{"formula": "ordered Si2.75Ge0.25N4", "sg": "P1", "case": "+2% [001] uniaxial strain", "xc": "GFN1-xTB (tight binding)", "volume per atom [A^3/atom]": 11.6}
{"formula": "hexagonal-diamond Ge", "sg": "P63/mmc", "xc": "DFT-PBE", "volume per atom [A^3/atom]": 24.0, "observed": "Ge (Fd-3m): volume 22.64 Å³/atom (298 K, diffraction)"}
{"formula": "MnO", "sg": "R-3m", "case": "biaxially strained by -0.5% in the (0001) plane", "xc": "rigid-ion Morse (force field)", "volume per atom [A^3/atom]": 10.9, "observed": "unstrained MnO (Fm-3m): volume 10.97 Å³/atom (diffraction)"}
{"formula": "Se", "sg": "Pm-3m", "xc": "rSCAN", "volume per atom [A^3/atom]": 22.2, "observed": "Se (P21/c): volume 30.28 Å³/atom (diffraction)"}
{"formula": "CaYPS", "sg": "P4/mmm", "case": "biaxially strained by -1.6% in the (100) plane", "xc": "DFT-PBEsol", "volume per atom [A^3/atom]": 21.7}
{"formula": "tetradymite-type Sb2SeTe2", "sg": "R-3m", "case": "biaxially strained by +1% in the (0001) plane", "xc": "SevenNet-l3i5+D3(BJ) (machine-learned potential)", "volume per atom [A^3/atom]": 29.8, "observed": "unstrained Sb2SeTe2 (R-3m): volume 30.32 Å³/atom (302 K, diffraction)"}
{"formula": "SiS2", "sg": "P21/c", "xc": "PBE+D3(BJ)", "volume per atom [A^3/atom]": 22.3, "observed": "SiS2 (I-42d): volume 21.34 Å³/atom (diffraction)"}
{"formula": "TiTaO4", "sg": "P-4m2", "case": "under 8 GPa pressure", "xc": "RPBE", "volume per atom [A^3/atom]": 10.3}
{"formula": "CsAgO", "sg": "Cmcm", "xc": "MACE-MPA-0 (machine-learned potential)", "volume per atom [A^3/atom]": 30.7, "observed": "CsAgO (I4/m): volume 27.01 Å³/atom (diffraction)"}
{"formula": "Pb2ZrTiO6", "sg": "I4/m", "case": "biaxially strained by +1.5% in the (001) plane", "xc": "DFT-PBE", "volume per atom [A^3/atom]": 13.7}
{"formula": "FeCoB", "sg": "Fmmm", "case": "biaxially strained by -0.8% in the (100) plane", "xc": "MACE-MPA-0 (machine-learned potential)", "volume per atom [A^3/atom]": 8.8}
{"formula": "PtNi7Si8", "sg": "Cm", "case": "under 2.5 GPa pressure", "xc": "rev-vdW-DF2", "volume per atom [A^3/atom]": 12.4}